We ran r²SCAN on hexagonal K<sub>3</sub>Cl<sub>2</sub>I (P-6m2) (at 2 GPa) and found that its m<sub>e</sub>* is 0.43 m₀.

When cubic Te (Pm-3m) (-3.6% biaxial strain in the (001) plane) is calculated with PET-OMAD-S (machine-learned potential), the cell volume per atom is 29.8 Å3/atom. Experimentally, unstrained Te (P3221) has a volume of 33.77 Å³/atom (diffraction).